1. monoclinic Ge4SeTe3 (#6): HLE16 reflectance at 589 nm 66.63 %, refractive index at 589 nm 4.301, extinction coefficient at 589 nm 4.843, refractive index at 193 nm 1.119, extinction coefficient at 193 nm 1.589
2. trigonal AgGaP2Se6 (#163), 2D slab, 1 layer thick: optPBE-vdW electron affinity 4.81 eV
3. ilmenite-type CaSnO3, Bi-for-Sn substitution (Bi_Sn), substitution level 1/8: LC-ωPBE (remark: doubtful) calculated widest gap near the Fermi level 6.015 eV [experimental value: undoped CaSnO3 (R-3): band gap = 4.4 eV (powder, optical absorption)]
4. orthorhombic Zn3Ga2Ge3N8 (#35), Cd-for-Ga substitution (Cd_Ga) (site 1 of 2), substitution level 1/4: PBEsol substitution energy 2.89 eV
5. rhombohedral platinum copper selenide Pt4CuSe8 (#166), neutral Pt self-interstitial (Pt_i), supercell size: 26 atoms, reference: pure elements: r²SCAN defect formation energy 0.74 eV
6. monoclinic intermetallic CaMgAuAl(110) slab (#12), film thickness 8.1 Å: r²SCAN density of states within about 0.2 eV of the Fermi level 0.629 states/eV per atom
7. tetragonal HfTi3C2N2 (#123), neutral N monovacancy (V_N) (next to 6 Ti), simulation box of 32 atoms: r²SCAN density of states within about 0.4 eV of the Fermi level 0.273 states/eV per atom
8. Ba2TlPCl2 (P-6m2), (11-20) surface, 6.6 Å film: PBE0@PBE ionization potential 3.41 eV
9. cubic intermetallic Mg3Au4Sn (#229), Ga-for-Sn substitution (Ga_Sn), substitution level 1/4: HISS density of states within about 0.4 eV of the Fermi level 0.230 states/eV per atom
10. Cu2ZnBr4 (I-42m), (101) surface, 14.9 Å film: r²SCAN ionization potential 5.57 eV
11. tetragonal gadolinium platinum silicide GdPtSi (#109): r²SCAN density of states within about 0.2 eV of the Fermi level 0.546 states/eV per atom, spin polarisation near the Fermi level 4.67 %, largest spin moment on one atom 6.836 μB
12. Ca2AuGe2 (C2/m), Ta substituting for Ca (11-fold site), 1 in 12: r²SCAN density of states within about 0.4 eV of the Fermi level 0.273 states/eV per atom
13. titanium arsenide Ti2As, film with its surfaces parallel to the (001) planes, approximately 14 Å thick, with Zr on the outermost Ti sites: r²SCAN calculated band gap 0.00 eV
14. monoclinic intermetallic WRuCu2Al6 (#5), Fe-for-Cu substitution (Fe_Cu) (14-fold site), substitution level 1/6: HSE06 density of states within about 0.4 eV of the Fermi level 0.335 states/eV per atom
15. rhombohedral intermetallic Fe2Co3Ni2(11-20) slab (#160), film thickness 4.9 Å: optPBE-vdW (remark: doubtful: it includes the strain energy of another functional's geometry) surface energy 2.42 J/m²
16. tetragonal Cs2UI4Br2 (#139): PBEsol+U largest spin moment on one atom 2.122 μB
17. tetragonal intermetallic PtPd2In (#123): TM density of states within about 0.4 eV of the Fermi level 0.765 states/eV per atom
18. orthorhombic Ni5SiSeS (#63): r2SCAN+D3(BJ) density 6.741 g/cm³, mean distance to the nearest neighbour 2.262 Å, lattice constant a 4.966 Å, lattice constant b 17.29 Å, lattice constant c 4.966 Å, mean distance from Se to its 4 nearest neighbours 2.316 Å
19. tetragonal hafnium titanium germanide HfTiGe (#129), Zr-for-Hf substitution (Zr_Hf), substitution level 1/8: PBEsol substitution energy -0.21 eV
20. SiTe2, neutral Si vacancy in a sheet, 24-atom cell: HSE12 ionization potential 5.63 eV
21. anti-B-sesquioxide-type Mg3N2, neutral Mg monovacancy (V_Mg) (site 4 of 5), 45-atom supercell, Mg-rich conditions: PBEsol defect formation energy 4.64 eV
22. intermetallic Pd2AgCu3, film with its surfaces parallel to the (101) planes, ≈8-Å-thick layer, film plane {310} in the underlying cubic frame: r²SCAN density of states within about 0.2 eV of the Fermi level 0.308 states/eV per atom
23. UMn4P2 (P42/mnm), (001) surface, 7.1 Å film: PBEsol mean distance to the nearest neighbour 2.348 Å, distance between the film's outermost nuclei 5.604 Å, shortest distance between two atoms 2.247 Å
24. orthorhombic Cu2ZnSnSe2Te2 (#42): BEEF-vdW density of states within about 0.4 eV of the Fermi level 0.172 states/eV per atom